Simulation summary

With r2SCAN, we obtain for monoclinic HfRb$_2$Si$_2$O$_7$ (space group P2$_1$/m) a cohesive energy with spin-orbit coupling of 6.12 eV/atom. With r2SCAN+rVV10, we obtain for monoclinic LaPb$_6$O$_7$Cl (space group C2/m) a hole density of states mass of 4.1 m_e, an effective density of valence states at 300 K of 2e+20 per cm³ and a distance to the next valence band of 0.08 eV. With r2SCAN, we obtain for rhombohedral gold gallium germanide (Au$_2$GaGe) (space group R3m) a width of hyperbolic range of 0.00 eV and a mean interband ε2 from 800 to 2500 nm of 60. Calculations on monoclinic yttrium magnesium fluoride (Y$_2$MgF$_8$) (space group C2/m) with r2SCAN yield a mean Bader charge (Y) of 2.42 e, a mean Bader charge (Mg) of 1.80 e and a mean Bader charge (F) of -0.83 e. With r2SCAN+rVV10, we obtain for orthorhombic barium strontium telluride (Ba$_2$SrTe$_3$) (space group Immm) an elastic constant (C11) of 58.7 GPa, an elastic constant (C12) of 9.4 GPa, an elastic constant (C13) of 32.7 GPa, an elastic constant (C22) of 81.5 GPa, an elastic constant (C23) of 9.5 GPa and an elastic constant (C33) of 59.1 GPa. Calculations on tetragonal lanthanum iridium copper germanide (LaIrCuGe$_2$) (space group I-4m2) with r2SCAN yield a colour CIELAB (L*) of 71, a colour CIELAB (a*) of 2, a colour CIELAB (b*) of 0.00 and a colour CIELAB (C*) of 3. With r2SCAN, we obtain for tetragonal Mo-Pt compound MoPt$_7$ (space group I4/mmm) a nearest neighbours (Mo–Pt) of 2.74 Å and a nearest neighbours (Pt–Pt) of 2.74 Å. With r2SCAN, we obtain for hexagonal Ta-Zn compound TaZn$_2$ (space group P6$_3$/mmc) a reflectance (450 nm) of 48 %, a reflectance (550 nm) of 51 %, a reflectance (633 nm) of 59 % and a reflectance (650 nm) of 60 %. With r2SCAN+U, we obtain for MgMn2Sb4O12 (space group P1) a gap slope with pressure of -13.7 meV/GPa, a calculated gap slope with log volume of 1.23 eV, a calculated least direct gap slope with log volume of 1.18 eV, a log moment slope with log volume of 0.03 and a hydrostatic bulk modulus of 89.7 GPa. Calculations on rhombohedral hafnium gallium nitride (Hf$_2$GaN) (space group R3m) with r2SCAN yield a reflectance (450 nm) of 50 %, a reflectance (550 nm) of 49 %, a reflectance (633 nm) of 50 % and a reflectance (650 nm) of 51 %. Calculations on Sc2Pd3Sn2 (space group R3m) with r2SCAN yield a resistivity times mean free path along worst axis of 16.7 ×10⁻¹⁶ Ω m². Calculations on tetragonal Mg-Zr-Ru compound MgZr$_5$Ru$_4$ (space group P4/mmm) with r2SCAN yield a nearest neighbours (Zr–Ru) of 2.81 Å and a nearest neighbours (Mg–Zr) of 3.05 Å. With r2SCAN, we obtain for monoclinic InKP$_2$O$_7$ (space group P2$_1$/c) a volume of 14.3 Å³/atom. In the lab, InKP2O7 (P21/c) shows a volume of 14.16 Å³/atom (293 K, diffraction). Calculations on cubic rubidium potassium holmium fluoride (Rb$_2$KHoF$_6$) (space group Fm-3m) with r2SCAN yield a mean electron mass of 0.54 m_e. With HSE06, we obtain for orthorhombic bismuth chloride (BiCl$_3$) (space group Pnma) a calculated least direct gap of 4.46 eV, a calculated band gap with spin-orbit coupling of 3.55 eV and a calculated least direct gap with spin-orbit coupling of 3.67 eV. Calculations on tetragonal Zr-Pd-Al compound ZrPd$_6$Al (space group P4/mmm) with r2SCAN yield a bulk modulus of 183 GPa.